With BEEF-vdW, we obtain for CrAs (space group Pnma) an effective isotropic shear modulus μ of 60.2 GPa, a tensile modulus (isotropic) of 140 GPa, a Poisson coefficient ν in the isotropic approximation of 0.164, an elastic stiffness constant C11 of 127 GPa, an elastic stiffness constant C12 of 44.2 GPa and an elastic stiffness constant C13 of 40.6 GPa.
With B3LYP, we obtain for monoclinic Cu₆Sn₅ an effective isotropic shear modulus μ of 29.0 GPa, a tensile modulus (isotropic) of 76.2 GPa, a Poisson coefficient ν in the isotropic approximation of 0.316, an elastic stiffness constant C11 of 121 GPa, an elastic stiffness constant C12 of 46.8 GPa and an elastic stiffness constant C13 of 47.0 GPa. Experimentally, it has a shear modulus of 32.68 GPa (293 K, from Young's modulus and Poisson's ratio measured in compression), a Young's modulus of 130 GPa (nanoindentation) and a Poisson's ratio of 0.31 (ultrasonic pulse-echo).
Calculations on terbium iron garnet (Tb₃Fe₅O₁₂) with B3LYP yield an effective isotropic shear modulus μ of 77.2 GPa, a tensile modulus (isotropic) of 199 GPa, a Poisson coefficient ν in the isotropic approximation of 0.289, an elastic stiffness constant C11 of 260 GPa, an elastic stiffness constant C12 of 106 GPa and an elastic stiffness constant C13 of 106 GPa.
With rVV10, we obtain for spherocobaltite (CoCO₃) an effective isotropic shear modulus μ of 54.0 GPa, a tensile modulus (isotropic) of 142 GPa, a Poisson coefficient ν in the isotropic approximation of 0.313, an elastic stiffness constant C11 of 240 GPa, an elastic stiffness constant C12 of 114 GPa and an elastic stiffness constant C13 of 81.1 GPa.
Calculations on Zr3Al (space group Pm-3m) with revPBE+D3 yield an effective isotropic shear modulus μ of 63.5 GPa, a tensile modulus (isotropic) of 159 GPa, a Poisson coefficient ν in the isotropic approximation of 0.255, an elastic stiffness constant C11 of 162 GPa, an elastic stiffness constant C12 of 82.1 GPa and an elastic stiffness constant C13 of 82.1 GPa. Experimentally, Zr3Al (Pm-3m) has a Young's modulus of 135 GPa (L1_2).
With LAK, we obtain for sphalerite ZnSe an effective isotropic shear modulus μ of 31.6 GPa, a tensile modulus (isotropic) of 81.0 GPa, a Poisson coefficient ν in the isotropic approximation of 0.281, an elastic stiffness constant C11 of 86.3 GPa, an elastic stiffness constant C12 of 49.3 GPa and an elastic stiffness constant C13 of 49.3 GPa. In experiments on it, the shear modulus is 29.1 GPa, the Young's modulus is 66 GPa (single crystal), the Poisson's ratio is 0.28 (zinc blende), the C11 is 81 GPa (298 K) and the C12 is 48.8 GPa (cubic ZnS structure).
Calculations on α-Mg with r²SCAN+D4 yield an effective isotropic shear modulus μ of 22.6 GPa, a tensile modulus (isotropic) of 57.1 GPa, a Poisson coefficient ν in the isotropic approximation of 0.263, an elastic stiffness constant C11 of 69.9 GPa, an elastic stiffness constant C12 of 30.0 GPa and an elastic stiffness constant C13 of 21.4 GPa. Experimentally, it has a shear modulus of 17 GPa (hcp), a Young's modulus of 45 GPa (hcp, 298 K), a Poisson's ratio of 0.29 (polycrystal, 295 K), a C11 of 59.4 GPa (hcp, single crystal, 300 K), a C12 of 26.12 GPa (hexagonal, single crystal, 298 K) and a C13 of 21.7 GPa (experimental value quoted from the AIP Handbook).
With optB86b-vdW, we obtain for C49 ZrSi₂ an effective isotropic shear modulus μ of 97.3 GPa, a tensile modulus (isotropic) of 233 GPa, a Poisson coefficient ν in the isotropic approximation of 0.198, an elastic stiffness constant C11 of 239 GPa, an elastic stiffness constant C12 of 78.3 GPa and an elastic stiffness constant C13 of 88.9 GPa. Experimentally, ZrSi2 (Cmcm) has a Young's modulus of 234.8 GPa (orthorhombic) and a Poisson's ratio of 0.22.
With revPBE+D3, we obtain for B2 TiCo (space group Pm-3m) an effective isotropic shear modulus μ of 76.5 GPa, a tensile modulus (isotropic) of 201 GPa, a Poisson coefficient ν in the isotropic approximation of 0.317, an elastic stiffness constant C11 of 277 GPa, an elastic stiffness constant C12 of 136 GPa and an elastic stiffness constant C13 of 136 GPa. Experiment gives it a shear modulus of 54 GPa, a Young's modulus of 143 GPa, a C11 of 203 GPa (rectangular parallelepiped resonance) and a C12 of 129 GPa (rectangular parallelepiped resonance).
With vdW-DF-cx, we obtain for ZrW₂O₈ (space group P2₁3) an effective isotropic shear modulus μ of 29.8 GPa, a tensile modulus (isotropic) of 80.9 GPa, a Poisson coefficient ν in the isotropic approximation of 0.356, an elastic stiffness constant C11 of 146 GPa, an elastic stiffness constant C12 of 68.2 GPa and an elastic stiffness constant C13 of 68.2 GPa. Measurements on ZrW2O8 (P213) find a C11 of 128.4 GPa (alpha, cubic, 300 K, resonant ultrasound) and a C12 of 75.5 GPa (0 K, resonant ultrasound).
With revPBE+D3, we obtain for AlB2-type MgB₂ an effective isotropic shear modulus μ of 136 GPa, a tensile modulus (isotropic) of 317 GPa, a Poisson coefficient ν in the isotropic approximation of 0.166, an elastic stiffness constant C11 of 456 GPa, an elastic stiffness constant C12 of 57.5 GPa and an elastic stiffness constant C13 of 39.8 GPa. In experiments on it, the shear modulus is 115.6 GPa (polycrystal, 295 K, resonant ultrasound spectroscopy), the Young's modulus is 273.5 GPa (ceramic, resonant ultrasound spectroscopy) and the Poisson's ratio is 0.183 (ceramic, resonant ultrasound spectroscopy).
Calculations on α-Fe₂O₃ with r²SCAN+rVV10 yield an effective isotropic shear modulus μ of 88.8 GPa, a tensile modulus (isotropic) of 234 GPa, a Poisson coefficient ν in the isotropic approximation of 0.319, an elastic stiffness constant C11 of 356 GPa, an elastic stiffness constant C12 of 171 GPa and an elastic stiffness constant C13 of 144 GPa. Measurements on Fe2O3 (R-3c) find a shear modulus of 91 GPa, a Young's modulus of 275 GPa (hematite), a Poisson's ratio of 0.308 (hematite, polycrystal, 298 K, ultrasonic interferometry) and a C11 of 355.9 GPa (single crystal, 298 K, ultrasonic).
With LAK, we obtain for Ni₃Sn₄ (space group C2/m) an effective isotropic shear modulus μ of 49.0 GPa, a tensile modulus (isotropic) of 125 GPa, a Poisson coefficient ν in the isotropic approximation of 0.277, an elastic stiffness constant C11 of 174 GPa, an elastic stiffness constant C12 of 55.4 GPa and an elastic stiffness constant C13 of 55.8 GPa. Experimentally, it has a shear modulus of 45 GPa, a Young's modulus of 133.3 GPa (monoclinic) and a Poisson's ratio of 0.33 (298 K).
Calculations on CsCl-type TlBr (space group Pm-3m) with B3LYP yield an effective isotropic shear modulus μ of 5.09 GPa, a tensile modulus (isotropic) of 13.9 GPa, a Poisson coefficient ν in the isotropic approximation of 0.367, an elastic stiffness constant C11 of 34.0 GPa, an elastic stiffness constant C12 of 9.2 GPa and an elastic stiffness constant C13 of 9.2 GPa. When it is measured, the shear modulus is 8.7 GPa, the Young's modulus is 23 GPa, the Poisson's ratio is 0.32, the C11 is 37.6 GPa (cubic, single crystal, 298 K) and the C12 is 14.8 GPa (single crystal, 293 K, ultrasonic).
Calculations on orthorhombic CaZrO₃ with vdW-DF2 yield an effective isotropic shear modulus μ of 84.6 GPa, a tensile modulus (isotropic) of 212 GPa, a Poisson coefficient ν in the isotropic approximation of 0.255, an elastic stiffness constant C11 of 277 GPa, an elastic stiffness constant C12 of 80.8 GPa and an elastic stiffness constant C13 of 101 GPa. In the lab, it shows a Young's modulus of 180 GPa (ceramic).
With optB86b-vdW, we obtain for rock-salt YbS (space group Fm-3m) an effective isotropic shear modulus μ of 54.6 GPa, a tensile modulus (isotropic) of 130 GPa, a Poisson coefficient ν in the isotropic approximation of 0.186, an elastic stiffness constant C11 of 187 GPa, an elastic stiffness constant C12 of 9.8 GPa and an elastic stiffness constant C13 of 9.8 GPa.
Calculations on NdScO₃ (space group Pnma) with optB86b-vdW yield an effective isotropic shear modulus μ of 85.2 GPa, a tensile modulus (isotropic) of 219 GPa, a Poisson coefficient ν in the isotropic approximation of 0.285, an elastic stiffness constant C11 of 278 GPa, an elastic stiffness constant C12 of 112 GPa and an elastic stiffness constant C13 of 129 GPa.
Calculations on NaI (space group Fm-3m) with revPBE+D3 yield an effective isotropic shear modulus μ of 11.2 GPa, a tensile modulus (isotropic) of 28.2 GPa, a Poisson coefficient ν in the isotropic approximation of 0.255, an elastic stiffness constant C11 of 45.6 GPa, an elastic stiffness constant C12 of 6.0 GPa and an elastic stiffness constant C13 of 6.0 GPa. In experiments on it, the shear modulus is 8.5 GPa (cubic, polycrystal, 293 K), the Young's modulus is 22 GPa, the Poisson's ratio is 0.27 (polycrystal, 298 K), the C11 is 30.25 GPa (NaCl structure, single crystal, 298 K, adiabatic, ultrasonic) and the C12 is 9 GPa (single crystal).
Calculations on Cr2GaC (space group P63/mmc) with vdW-DF3-opt2 yield an effective isotropic shear modulus μ of 120 GPa, a tensile modulus (isotropic) of 294 GPa, a Poisson coefficient ν in the isotropic approximation of 0.228, an elastic stiffness constant C11 of 322 GPa, an elastic stiffness constant C12 of 81.3 GPa and an elastic stiffness constant C13 of 122 GPa.
Calculations on CaIrO3 (space group Cmcm) with RPBE yield an effective isotropic shear modulus μ of 66.9 GPa, a tensile modulus (isotropic) of 174 GPa, a Poisson coefficient ν in the isotropic approximation of 0.299, an elastic stiffness constant C11 of 348 GPa, an elastic stiffness constant C12 of 75.1 GPa and an elastic stiffness constant C13 of 53.7 GPa.
With revTPSS, we obtain for villiaumite (NaF) an effective isotropic shear modulus μ of 31.2 GPa, a tensile modulus (isotropic) of 75.7 GPa, a Poisson coefficient ν in the isotropic approximation of 0.213, an elastic stiffness constant C11 of 92.6 GPa, an elastic stiffness constant C12 of 19.6 GPa and an elastic stiffness constant C13 of 19.6 GPa. Measurements on it find a shear modulus of 31 GPa (polycrystal, 298 K), a Young's modulus of 77 GPa (polycrystal, 298 K), a Poisson's ratio of 0.24 (single crystal, 300 K, isotropic average of handbook single-crystal elastic constants), a C11 of 108.5 GPa (4.2 K) and a C12 of 24.3 GPa (300 K).
With r²SCAN+D4, we obtain for Na₂Mg(CO₃)₂ (space group R-3) an effective isotropic shear modulus μ of 43.0 GPa, a tensile modulus (isotropic) of 109 GPa, a Poisson coefficient ν in the isotropic approximation of 0.267, an elastic stiffness constant C11 of 189 GPa, an elastic stiffness constant C12 of 49.4 GPa and an elastic stiffness constant C13 of 35.4 GPa.
Calculations on euclase (BeAlSiO₄(OH)) with optB86b-vdW yield an effective isotropic shear modulus μ of 93.2 GPa, a tensile modulus (isotropic) of 231 GPa, a Poisson coefficient ν in the isotropic approximation of 0.238, an elastic stiffness constant C11 of 276 GPa, an elastic stiffness constant C12 of 82.7 GPa and an elastic stiffness constant C13 of 98.4 GPa.
With vdW-DF3-opt2, we obtain for Cr₂GeC MAX phase (space group P6₃/mmc) an effective isotropic shear modulus μ of 89.8 GPa, a tensile modulus (isotropic) of 234 GPa, a Poisson coefficient ν in the isotropic approximation of 0.302, an elastic stiffness constant C11 of 295 GPa, an elastic stiffness constant C12 of 138 GPa and an elastic stiffness constant C13 of 141 GPa. When it is measured, the shear modulus is 80 GPa (ultrasound), the Young's modulus is 208 GPa (211 MAX phase) and the Poisson's ratio is 0.29 (211 MAX phase).
With RPBE, we obtain for orthorhombic Al₂W₃O₁₂ an effective isotropic shear modulus μ of 39.3 GPa, a tensile modulus (isotropic) of 99.1 GPa, a Poisson coefficient ν in the isotropic approximation of 0.261, an elastic stiffness constant C11 of 101 GPa, an elastic stiffness constant C12 of 33.6 GPa and an elastic stiffness constant C13 of 38.3 GPa.
With optB88-vdW, we obtain for alpha-Ca an effective isotropic shear modulus μ of 6.85 GPa, a tensile modulus (isotropic) of 18.2 GPa, a Poisson coefficient ν in the isotropic approximation of 0.325, an elastic stiffness constant C11 of 22.1 GPa, an elastic stiffness constant C12 of 14.9 GPa and an elastic stiffness constant C13 of 14.9 GPa. In the lab, it shows a shear modulus of 8 GPa, a Young's modulus of 21 GPa (fcc), a Poisson's ratio of 0.31 (fcc, polycrystal, derived from measured elastic moduli), a C11 of 22.8 GPa (single crystal) and a C12 of 16 GPa (single crystal).
Calculations on Sr(NO₃)₂ (space group Pa-3) with DFT-HSE06 yield an effective isotropic shear modulus μ of 11.1 GPa, a tensile modulus (isotropic) of 29.8 GPa, a Poisson coefficient ν in the isotropic approximation of 0.341, an elastic stiffness constant C11 of 40.7 GPa, an elastic stiffness constant C12 of 26.3 GPa and an elastic stiffness constant C13 of 26.3 GPa. Experiment gives Sr(NO3)2 (Pa-3) a shear modulus of 11.5 GPa (293 K, Hill average of single-crystal elastic constants), a Young's modulus of 30.9 GPa (293 K, Hill average of single-crystal elastic constants), a Poisson's ratio of 0.302 (298 K, Hill average of single-crystal elastic constants), a C11 of 42.55 GPa (293 K, ultrasonic) and a C12 of 29.46 GPa (298 K).
Calculations on hcp Dy (space group P6₃/mmc) with AM05 yield an effective isotropic shear modulus μ of 26.1 GPa, a tensile modulus (isotropic) of 64.7 GPa, a Poisson coefficient ν in the isotropic approximation of 0.237, an elastic stiffness constant C11 of 72.3 GPa, an elastic stiffness constant C12 of 19.6 GPa and an elastic stiffness constant C13 of 25.0 GPa. Experimentally, it has a shear modulus of 24.7 GPa (α, hexagonal), a Young's modulus of 61.4 GPa (α (hcp), 300 K), a Poisson's ratio of 0.243 (hcp), a C11 of 74 GPa (single crystal), a C12 of 25.5 GPa (hexagonal, single crystal, 298 K) and a C13 of 22.1 GPa (α, hcp, 300 K).
Calculations on η-TiNi3 (space group P63/mmc) with revPBE yield an effective isotropic shear modulus μ of 94.4 GPa, a tensile modulus (isotropic) of 241 GPa, a Poisson coefficient ν in the isotropic approximation of 0.278, an elastic stiffness constant C11 of 318 GPa, an elastic stiffness constant C12 of 123 GPa and an elastic stiffness constant C13 of 102 GPa.
Calculations on CeVO4 (space group I41/amd) with PBE+D3 yield an effective isotropic shear modulus μ of 40.9 GPa, a tensile modulus (isotropic) of 109 GPa, a Poisson coefficient ν in the isotropic approximation of 0.336, an elastic stiffness constant C11 of 202 GPa, an elastic stiffness constant C12 of 29.3 GPa and an elastic stiffness constant C13 of 72.3 GPa.
With PBE0, we obtain for BiMn₂O₅ (space group Pbam) an effective isotropic shear modulus μ of 74.9 GPa, a tensile modulus (isotropic) of 191 GPa, a Poisson coefficient ν in the isotropic approximation of 0.275, an elastic stiffness constant C11 of 155 GPa, an elastic stiffness constant C12 of 105 GPa and an elastic stiffness constant C13 of 77.4 GPa.
With BEEF-vdW, we obtain for altaite (PbTe) an effective isotropic shear modulus μ of 22.5 GPa, a tensile modulus (isotropic) of 55.8 GPa, a Poisson coefficient ν in the isotropic approximation of 0.242, an elastic stiffness constant C11 of 96.9 GPa, an elastic stiffness constant C12 of 5.6 GPa and an elastic stiffness constant C13 of 5.6 GPa. In the lab, it shows a shear modulus of 22 GPa (cubic, polycrystal, 293 K, isotropic average from single-crystal data), a Young's modulus of 58 GPa, a Poisson's ratio of 0.26, a C11 of 107.2 GPa (altaite, 298 K) and a C12 of 7.64 GPa (altaite, 298 K).